| Crystal | Symmetry | System | Theory | Volume [Å³ per atom] | experiment |
|---|---|---|---|---|---|
| MnInAs | P4/nmm | - | r²SCAN | 24 | - |
| BaAlO2(O2) | #1 | - | r²SCAN | 16 | - |
| Ba4SiP4 | P-421c | - | LAK | 33 | - |
| Lu2ZnO4 | #70 | - | r²SCAN | 13 | - |
| AlSbSiO6 | #143 | - | r²SCAN | 12 | - |
| Ba3Sn3N4 | #5 | - | r²SCAN | 26 | - |
| ScMnB4 | #55 | - | r²SCAN | 9 | - |
| Fe6C | #162 | - | r²SCAN | 11 | - |
| Ca2Ga(CN2)2N | #36 | - | r²SCAN | 13 | - |
| CuTaF8 | P-1 | - | r2SCAN+rVV10 | 13 | - |
| MnOs2O6 | #162 | - | r2SCAN+U | 11 | - |
| barium zirconium borate | #167 | - | r²SCAN | 13 | BaZr(BO3)2 (R3c): volume = 13.07 Å³/atom (diffraction) |
| Cu4ZnO3 | #10 | - | r²SCAN | 11 | - |
| Hf5Nb3 | #51 | - | GGA-PBEsol | 20 | - |
| VCr3Ni3 | #11 | NSP calculation | r²SCAN | 11 | - |
| NiAl3Ge3 | R-3m | - | r²SCAN | 19 | - |